Simulation summary

Compound; Symmetry; System; Functional; Remark; Computed electronic band gap [eV]; observed
MoCo5; Cmmm; +3% biaxial strain in the (100) plane, other dimensions held; PBEsol; -; 0.0; -
CdSbS2Cl; C2/m; -; SOGGA; -; 1.6; -
NiPdFe; I4mm; -; r2SCAN; -; 0.0; -
cubic TiBaO3; Pm-3m; -0.8% equibiaxial strain in (001); r²SCAN+SOC; -; 2.2; unstrained TiBaO3 (Pm-3m): band gap = 3.41 eV (thermal gap from high-temperature equilibrium conductivity (above 600 C), conductivity minimum vs PO2)
Zr2HfS3Se3; Cm; -0.8% equibiaxial strain in (001); HSE03; -; 1.0; -
Pt2HfS6; P-31m; -; PBE0; -; 2.6; -
NiGeO2; P1; under 2 GPa; SOGGA11-X; doubtful; 2.5; -
α-N; Pa-3; at 4 GPa; HSE06+D3; -; 8.8; N2 (Pa-3): optical gap = 8.5 eV (film, 6 K, VUV absorption)
C10H8N2S2; P21/c; -; r²SCAN+D3(BJ); -; 3.0; -
Co2Mo2Si3Ge; P4mm; -; r²SCAN+rVV10; -; 0.0; -
SnCuSb2; I-42d; -1.5% equibiaxial strain in (001); r2SCAN; -; 0.0; -
octafluoronaphthalene (C10F8); -; -; HSE06+D3(BJ); -; 4.1; -